ordered Mg0.375Zn0.625S (space group Pm, #6) | PBE (remark: doubtful: it includes the strain energy of another functional's geometry) | enthalpy of formation: -1.0 eV/atom
Zr2TiSSe5 (space group Cm, #8) | r2SCAN+D3(BJ) | a-axis length: 13.76 Å | b-axis lattice constant: 3.691 Å | c lattice constant: 8.792 Å | volumetric mass density: 5.080 g/cm³ | mean NN distance: 2.577 Å | cell angle beta (conventional cell): 105.8 °
wurtzite ZnS (space group P63mc), started as wurtzite | r2SCAN | volume per atom: 20 Å^3/atom; vs measured: volume = 19.81 Å³/atom (diffraction)
ordered AlSb0.5As0.5 (space group P-4m2, #115), in the unit cell of Ga2SbAs | r2SCAN | bulk modulus: 68 GPa
ordered Al0.5Ga0.5P (space group P-4m2, #115), -2.25% [110] uniaxial strain, lateral dimensions fixed | PET-OMAD-S (machine-learned potential) | wavenumber of the lowest-lying optical phonon at the Brillouin zone centre (negative if imaginary): 104.2 1/cm
ScAlO3 (space group R32), -1.5% biaxial strain in the (10-10) plane | LDA | strain energy: 5.278 meV atom⁻¹ | average in-plane normal stress (+ tensile, − compressive): -5.833 GPa
4H-copper (space group P63/mmc, #194), uniaxial [11-20] strain of +1% | LDA | a-axis length: 2.485 Å | c lattice constant: 8.109 Å | volumetric mass density: 9.660 g/cm³ | mean NN distance: 2.484 Å | shortest bond length from Cu to its first coordination sphere: 2.484 Å | distance from Cu to its farthest first-shell neighbor: 2.514 Å; vs measured: unstrained Cu (cubic, Fm-3m): density = 8.96 g/cm³ (298 K)
Y2Cr2O3S3 (space group P-4m2, #115) | PBEsol | volume per atom: 16 Å^3/atom
LiAlH4 (space group P-43m), -0.75% biaxial strain in the (110) plane | WC | calculated E_gap: 3.6 eV
Ag12Sn3Sb (space group Pmm2, #25) | r2SCAN | volume per atom: 19 Å^3/atom
LuGa2AlS6 (space group R3, #146) | WC | effective mass of electrons: 0.38 m_e
WGeSi (space group P4/mmm, #123) | r2SCAN | mean density of states in a window of roughly ±0.2 eV centred on EF: 0.131 states/eV per atom
Rb2InCuCl6 (space group Fm-3m, #225), (001) biaxial strain, ε = +2.4% | r2SCAN | calculated E_gap: 0.4 eV
Sn3S5Se (space group P3m1, #156) | PET-OMat-S+D3(BJ) (machine-learned potential) | bulk modulus: 37 GPa
K2NiF4 (potassium tetrafluoronickelate(II)) (space group I4/mmm, #139) | PBE | volume per atom: 16 Å^3/atom; vs measured: volume = 14.99 Å³/atom (diffraction)
wurtzite GaP (space group P63mc) | PBE+D3(BJ) | orientationally averaged effective hole mass (harmonic average): 0.258 m_e; vs measured: GaP (cubic, F-43m): hole mass = 0.6 m_e